Simulation summary

PBEsol+SOC run on θ-TaN (space group P-6m2) finished: average volume per atom = 10.7 Å^3/atom; vs expt.: volume 10.78 Å³/atom (diffraction)